Compound & Space group & Case & Theory & Remark & Result & experimental value \\
\hline
aqueous-phase acidic hydrolysis of the silicon–nitrogen bond by H₃O⁺ in silicon nitride modeled as the Si(NH₂)₂F-NHSiH₃ cluster & - & 2 added explicit waters, c(etchant) = 1 mol/L, along the associative path & ωB97M-V/SMD//B3LYP-D4 & this method missed its lab check & free energy of adduct intermediate IM3 with respect to the isolated reactants at 25 °C -61.5 kJ mol⁻¹; fourth transition-state free energy with respect to infinitely separated reactants (2 hydrogen transfers, 25 °C) -36.1 kJ mol⁻¹; free energy ΔG of the fourth reaction intermediate referenced to infinitely separated reactants (adduct, 25 °C) -107.1 kJ mol⁻¹; relative Gibbs energy of transition state 5 (Si–N scission, 25 °C, separated reactants = 0) -89.9 kJ mol⁻¹; Gibbs free energy of the product complex relative to the separated reactants at 25 °C -117.5 kJ mol⁻¹ & - \\
wurtzite ZnO & P63mc & Fe on Zn's site, charge +1, spin 5/2, about C3v symmetry, nucleus: Fe with 4 O at 1.89 to 1.90 Å, part of the defect and with the most spin & DD-PBE0 on HSE06 geometries & - & integrated spin magnetization in the atom's Voronoi volume 4.196 electrons & - \\
oxygen ad-atom on a free-standing BiOCl sheet one layer thick & - & - & hybrid DFT (HSE06) & a further charge may be stable & maximum stable defect charge q_max 2 e; stable charge state, min. -2 e & - \\
amorphous In-Ga-Zn-O (In:Ga:Zn = 4:1:1) & - & O atom (of a hydroxyl; neighbours Zn at 2.08 Å (which has 4 O), In at 2.17 Å (5 O), In at 2.31 Å (5 O); H at 1.009 Å; 1.01 Å from the defect) at interstitial H (charge +1; as a hydroxyl; nearest metals Zn at 2.4 Å, In at 2.5 Å, In at 2.6 Å, In at 2.7 Å and In at 2.7 Å) & LAK ΔSCF on r2SCAN geometries & a learned potential made the glass; without the cell's charged background, about 0.2 eV higher per unit of positive charge & core-electron binding energy shift ΔCEBE of O 1s from the O mean in the defect-free film 1.31 eV & - \\
HCO/W(110) adsorption system & - & - & rev-vdW-DF2 & this method missed its lab check & ΔE_form with CH₄, H₂O and H₂ gases as the energy reference 0.00 eV & - \\
Y₄PtGa₁₂ & Im3̄m & - & DFT (r2SCAN) & - & a 8.575 Å & a = 8.53 Å (X-ray diffraction) \\
CaNiN & P4₂/mmc & J ∥ [11̄0] on (111), single crystal, Fuchs-Sondheimer-type diffuse surfaces with p = 0 & r2SCAN + a Boltzmann size-effect model & not checked against measurements; its bulk resistivity comes from a calculation that missed its lab check & electrical resistivity as a 5 nm thin film at 295 K 21.5 μΩ cm; electrical resistivity as a 10 nm thin film at 295 K 12.3 μΩ cm; electrical resistivity as a 20 nm thin film at 295 K 7.38 μΩ cm & - \\
gas-phase reaction Hf(NMe2)2(OiPr)2 → Hf(NMe2)2(OiPr) + OiPr & - & - & a collision-limit estimate on ωB97M-V//PBE0-D3(BJ) & not checked against measurements & log10 k∞ (s⁻¹), upper bound, 200 °C -36.7; log10 k∞ (s⁻¹), upper bound, 300 °C -26.9; log10 k∞ (s⁻¹), upper bound, 400 °C -19.9 & - \\
amorphous In-Ga-Zn oxide (In:Ga:Zn = 4:2:3) & - & O atom (neighbours Zn at 1.95 Å (which has 5 O), In at 2.04 Å (5 O), In at 2.12 Å (6 O); 2.78 Å from the defect) at an O vacancy (charge 0; the missing O was bonded to 4 In; nearest metals In at 2.2 Å, In at 2.2 Å, In at 2.4 Å, In at 2.4 Å and In at 3.1 Å), 1 eV broadening, energy scale calibrated to ZnO's measured peak & r2SCAN with half a core hole & not checked against measurements; a learned potential made the glass & O K-edge XANES peak height (absolute cross section, peak 1 of 4) 0.92 Mb; O K-edge XANES peak height (absolute cross section, 2nd of 4 peaks) 0.81 Mb; O K-edge NEXAFS cross section at the 3rd of 4 maxima 0.87 Mb; O K-edge XAS peak cross-section (peak 4 of 4) 0.59 Mb & - \\
reaction of aqueous HF with GeH(SiH₃)F-H (a cluster model of SiGe) that breaks the Ge-H bond & - & 3 added explicit waters, c(etchant) = 1 mol/L, along the associative path & PBE0-D3(BJ)/SMD//B3LYP-D4 & this method missed its lab check; ωB97M-V's barriers for Ge and SiGe are far above those from measured etch rates & ΔG‡ at 25 °C (maximum rise in G from the reactants or any prior minimum) 117.1 kJ mol⁻¹; log10 of the pseudo-first-order Eyring rate constant per bond in s⁻¹ at 25 °C and 1 mol/L etchant -7.7 & - \\
gaseous BH2Br & - & name: bromoborane & ωB97X-D3(BJ) & - & vibrational zero-point energy 0.565 eV & - \\
baddeleyite (ZrO₂) & - & Zr-site Ru, M_tot = 3 μ_B at q = +1, M_tot = 2 μ_B at q = 0 & DFT (r2SCAN) & such barriers missed their lab check, and real ones can be far lower & Marcus barrier for conduction-band electron capture by the +1 charge state 1.32 eV & - \\